DFT results

formula  symmetry  case  method  result  observed
SrNi$_{4}$Sn$_{2}$  I4/mcm  (100)-oriented surface  r2SCAN meta-GGA  CH$_{4}$ adsorption energy ΔE$_{ads}$ in the molecular state from r2SCAN -0.20 eV  -
Ta$_{2}$Te$_{3}$  C2/m  -  vdW-DF-cx  volume 25.6 A^3/atom  volume 25.83 Å³/atom (diffraction)
Sr3GeO5  I4/mcm  -  r2SCAN meta-GGA  ρ$_{calc}$ 5.19 g/cm³; energy relative to competing phases 24 meV atom⁻¹; cohesive energy 5.38 eV per atom  -
Sc$_{4}$Sb$_{3}$Te  Cmmm  -  r2SCAN meta-GGA  formation energy -1.19 eV per atom  -
Gd$_{3}$AlN  Pm$\bar{3}$m  (111)-oriented surface  r2SCAN meta-GGA  surface energy γ 1.29 J/m²  -
Mg$_{2}$InSbN$_{4}$  Pmn2$_{1}$  interstitial Li  r2SCAN meta-GGA  V(host + one Li atom) − V(host) 8.9 Å^3; change in total magnetization of the cell upon insertion of one Li atom 0.00 μB  -
BiSbTe2  P3m1  -  HSE06 hybrid DFT  theoretical band gap 0.00 eV  -
Ba$_{6}$WMo$_{3}$O$_{18}$  R3  -  HSE06 hybrid DFT  volume 14.9 A^3/atom  -
MgZr$_{2}$Ga$_{2}$  P4/mbm  -  r2SCAN meta-GGA  volume 19.3 A^3/atom  -
ZrMoMn  Imma  (031)-oriented surface  r2SCAN meta-GGA  work function 3.83 eV  -
BaSc$_{2}$Si$_{3}$O$_{10}$  P2$_{1}$/m  neutral O vacancy  r2SCAN meta-GGA  ΔM$_{tot}$ per vacancy 0.00 μB  -
A15 Nb$_{3}$Te  -  (100)-oriented surface  r2SCAN meta-GGA  work function 3.75 eV  -
CuNb$_{2}$Te$_{4}$  P2$_{1}$/m  -  r²SCAN+rVV10  formation energy -0.45 eV per atom  -
Ta3Ag2N  P4132  -  r2SCAN meta-GGA  shear modulus 101 GPa; elastic modulus (E) 264 GPa  -
La$_{3}$IrGe$_{2}$  Pnma  neutral La vacancy, in the lanthanum-rich limit  DFT (PBEsol)  energy of formation 3.29 eV  -
YScV$_{2}$O$_{8}$  I$\bar{4}$m2  -  HSE06 hybrid DFT  theoretical smallest direct band-gap energy E$_{g}$,dir 4.31 eV; bandgap calculated with spin–orbit coupling (SOC) 4.31 eV  -